Computed values

r²SCAN run on 15R-ZnS finished: lowest optical phonon at the zone centre (negative if imaginary) = 49.55 cm⁻¹, mean electronic relative permittivity = 5.391, long-wavelength refractive index (mean over directions) = 2.322, birefringence (extraordinary less ordinary index) = 0.019 [experiment: ZnS (cubic, F-43m): refractive index = 2.4 (at 632 nm, 298 K); ZnS (phase not stated): electronic permittivity = 5.13 (square of refractive index); ZnS (wurtzite, P63mc): size of the birefringence = 0.02]
GGA-PBEsol run on monoclinic Ce3Tl3Se2STe3 (space group Cm, no. 8) finished: density = 7.031 g/cm³, mean distance to the nearest neighbour = 3.033 Å, lattice constant a = 7.516 Å, lattice constant b = 13.02 Å, lattice constant c = 8.151 Å, β of the conventional cell = 107.9 °
PET-OMAD-S (machine-learned potential) run on BaNiSn3 (space group I4mm), +2% biaxial strain in the (001) plane, other dimensions held (remark: without LO-TO splitting) finished: highest zone-center phonon frequency = 189 cm⁻¹
r²SCAN run on orthorhombic HfInSn (space group Cmcm, no. 63) finished: volume = 22 Å³ per atom
GGA-PBEsol run on CaGeO3 perovskite (space group Pnma), -0.5% uniaxial strain along [001] finished: lowest optical phonon at the zone centre (negative if imaginary) = 142.6 cm⁻¹, mean electronic relative permittivity = 4.548, long-wavelength refractive index (mean over directions) = 2.132
PET-OMat-S+D3(BJ) (machine-learned potential) run on trigonal AlSiS3 (space group P-31m, no. 162) finished: bulk modulus = 41 GPa
r²SCAN run on A15 V3Pt (space group Pm-3n, no. 223) (remark: without LO-TO splitting) finished: highest zone-center phonon frequency = 273 cm⁻¹
r²SCAN run on monoclinic TeO2 (space group C2, no. 5), -1.5% biaxial strain in the (100) plane finished: lattice constant a = 7.827 Å, lattice constant b = 4.589 Å, lattice constant c = 5.281 Å, density = 5.612 g/cm³, mean distance to the nearest neighbour = 1.884 Å, shortest distance from Te to its first shell of neighbours = 1.851 Å [experiment: unstrained TeO2 (paratellurite, P41212): density = 6 g/cm³ (293 K)]
mBEEF run on Ba4Se3Te (space group I4/mmm) finished: theoretical band gap = 2.6 eV
PET-OMat-S (machine-learned potential) run on Al5N2P2As (space group R3m), -2% uniaxial strain along [1-100] finished: energy relative to the unstrained cell = 2.244 meV/atom, uniaxial stress, positive in tension = -2.158 GPa
LDA run on hexagonal YAuGe (space group P63mc, no. 186) finished: density of states within about 0.2 eV of the Fermi level = 0.243 states/eV per atom
PET-OMat-S (machine-learned potential) run on hexagonal NbRuSi (space group P-6m2, no. 187), +2% biaxial strain in the (10-10) plane finished: volume = 15 Å³ per atom
HSE run on tetragonal CrO (space group P42/mmc, no. 131) (remark: not the ground state; doubtful) finished: volume = 12 Å³ per atom
PET-OMAD-S (machine-learned potential) run on MgScRhSn (space group F-43m) finished: formation energy = -0.5 eV per atom
ωB97X run on K4IBrCl2F4 (space group Amm2) finished: theoretical smallest direct gap = 8.380 eV
TASK run on monoclinic Al4N3P (space group Pm, no. 6) finished: hole mass (harmonic mean over directions) = 0.395 m_e
r²SCAN run on cubic BTaO4 (space group F-43m, no. 216) finished: volume = 18 Å³ per atom [experiment: BTaO4 (I41/amd): volume = 8.82 Å³/atom (diffraction)]
r²SCAN run on rhombohedral CdAl4P4Te (space group R3m, no. 160), +2% uniaxial strain along [11-20] finished: mean transverse strain = -0.505 %
HSE run on tetragonal BaZn2GeAl (space group I4mm, no. 107) finished: lowest optical phonon at the zone centre (negative if imaginary) = 76.69 cm⁻¹
r2SCAN+SOC run on tetragonal MgCu2In (space group P4/mmm, no. 123) finished: volume = 16 Å³ per atom
GGA-PBEsol run on Cd2Hg2SeS3 (space group C2) (remark: without LO-TO splitting) finished: highest zone-center phonon frequency = 278 cm⁻¹
vdW-DF run on trigonal Mg2Cd4Se5Te (space group P3m1, no. 156) finished: hole mass (harmonic mean over directions) = 0.313 m_e
HSE run on monoclinic Rb2HfCl2I4 (space group C2/m, no. 12), -0.5% uniaxial strain along [100] finished: longest distance from Cl to its first shell of neighbours = 2.426 Å
HSE run on monoclinic Ag2B2S3Se (space group C2, no. 5) finished: theoretical band gap = 2.7 eV
LDA run on α-O (space group C2/m, no. 12), at 3 GPa finished: largest spin moment on one atom = 1.000 μB
GGA-PBEsol run on cubic perovskite RbZnF3 (space group Pm-3m, no. 221) finished: lowest optical phonon at the zone centre (negative if imaginary) = 116.4 cm⁻¹, mean lattice thermal conductivity at 300 K = 2.857 W/(m K), mean lattice thermal conductivity at 300 K with a single isotope of each element = 2.871 W/(m K)
r2SCAN+rVV10 run on orthorhombic Mn3Zn2Al (space group Cmmm, no. 65) finished: net magnetic moment = 1.6 μB per atom
GGA-PBEsol run on Fe5SiAs (space group P4/mmm) finished: bulk modulus = 195 GPa
r2SCAN+D3(BJ) run on rutile GeO2 (space group P42/mnm, no. 136), +1% uniaxial strain along [110] finished: volume = 9 Å³ per atom [experiment: unstrained GeO2 (P42/mnm): volume = 9.26 Å³/atom (diffraction)]
TASK run on Ti2VSi3 (space group Amm2), -0.8% biaxial strain in the (100) plane finished: density of states within about 0.2 eV of the Fermi level = 0.474 states/eV per atom
LDA run on monoclinic WNi2Pt2 (space group C2/m, no. 12) finished: formation energy = -0.3 eV per atom
MACE-MPA-0 (machine-learned potential) run on tetragonal Mg2NbPd3 (space group P4/mmm, no. 123) finished: bulk modulus = 118 GPa